Computed values

Crystal	Space group	System	experimental value	Functional	Result
wurtzite gallium nitride	-	-	band gap 3.4 eV (2H)	HSE	theoretical bandgap 3.2 eV
DyMn2Si2	I4/mmm	(104) surface	-	r²SCAN	surface energy per unit area 1.7 J m⁻²
Cu3Au2	P4/m	(121)-oriented surface	-	PET-MAD	MLIP molecular adsorption energy of H2O (MLIP-relaxed structures) -0.43 eV
BaCu	P63/mmc	-	-	rev-vdW-DF2	enthalpy of formation -0.1 eV atom⁻¹
LaNi2SbAs	P4/nmm	(101)-oriented surface, non-spin-polarized	-	r²SCAN	work function φ 3.1 eV
SeOF2 (seleninyl fluoride)	P21	-	SeOF2 (Pca21): volume 16.44 Å³/atom (diffraction)	r2SCAN+rVV10	volume 14 Å^3/atom
Sr2Si5N8	Pmn21	-	band gap 4.68 eV (orthorhombic, powder, diffuse reflection spectroscopy)	r2SCANh	theoretical bandgap 4.5 eV
B2S2O9	C2	(001) surface	-	r2SCAN+rVV10	electron affinity at the semilocal level 2.13 eV; depth of the valence band maximum below the vacuum level in semilocal DFT 9.87 eV
Sc5Al	Cmcm	-	-	r²SCAN	volume 23 Å^3/atom
In2SeS2	I41md	-	-	r²SCAN	volume 31 Å^3/atom
Hg27SeS26	F-43m	-	-	HSEsol	enthalpy of formation -0.3 eV atom⁻¹
NaTaN2	R-3m	-	-	HSE	theoretical bandgap 2.2 eV
RbTaB2O6	Pmn21	-	-	r²SCAN	self-trapped hole level depth 2.77 eV; self-trapping energy for holes 1.11 eV
In2Se2S	I41md	(101)-oriented surface	-	r2SCAN+rVV10	surface energy per unit area 0.5 J m⁻²
Sr8Mn15CdSb16	Cm	-	-	r2SCAN+rVV10	magnetic moment per atom 0.1 μ_B/atom
Y3Fe5O12 (YIG)	Ia-3d	-	bulk modulus 163.97 GPa (garnet, cubic, 293 K, adiabatic, from single-crystal elastic constants, ultrasonic pulse)	r2SCAN+U	incompressibility 165 GPa